[DFT-LDA] monoclinic InSc3N4 (space group P21/m): calculated band gap = 0.74 eV
[vdW-DF2] FeCl2 (space group R-3m): calculated band gap = 0.00 eV
[DFT (PBE)] Ba2SrHf3O9 (space group Cmmm): calculated band gap = 3.76 eV
[DFT (PBEsol)] tetragonal AlGa3In4N8 (space group P-4), +3% biaxial strain in the (001) plane: calculated band gap = 0.51 eV
[r2SCAN+SOC] rock-salt GeTe (space group Fm-3m), at 2 GPa (remark: doubtful: the gap is so narrow that the bands may be crossed or inverted): calculated band gap = 0.03 eV [lab value: GeTe (R3m) at ambient pressure: optical gap 0.5 eV]
[SCAN] WMoS4, sheet, +1.5% uniaxial strain along a shortest lattice vector: calculated band gap = 1.65 eV
[DFT (PBEsol)] trigonal SiGe11 (space group P3m1), -1.5% uniaxial strain along [11-20]: calculated band gap = 0.00 eV
[hybrid DFT (HSE06)] monoclinic NbTaLa2O8 (space group P2): calculated band gap = 5.02 eV
[DFT (PBE)] tetragonal ZrAl2SrO6 (space group P4/mmm): calculated band gap = 1.77 eV
[DFT-LDA] cubic Laves phase Al2La, at 6 GPa: calculated band gap = 0.00 eV [lab value: Al2La (Fd-3m) at ambient pressure: band gap 0 eV (a metal, no gap)]
[hybrid DFT (HSE06)] trigonal CdMgSSe (space group P3m1): calculated band gap = 2.31 eV
[DFT (PBEsol)] L10 NiZn (space group P4/mmm), -0.5% uniaxial strain along [110]: calculated band gap = 0.00 eV
[mBJ] tetragonal Sr6N2PSb (space group P4/mmm), on the lattice of Ca6N2PSb: calculated band gap = 0.37 eV
[DFT (PBE)] tetragonal TaMoN2 (space group P4/mmm): calculated band gap = 0.00 eV
[r2SCAN+D3(BJ)-ATM] tetragonal Cu2S, -1% uniaxial strain along [110]: calculated band gap = 0.93 eV [lab value: unstrained Cu2S (phase not stated): band gap 1.2 eV]
[AM05] CsCl-type AgSc: calculated band gap = 0.00 eV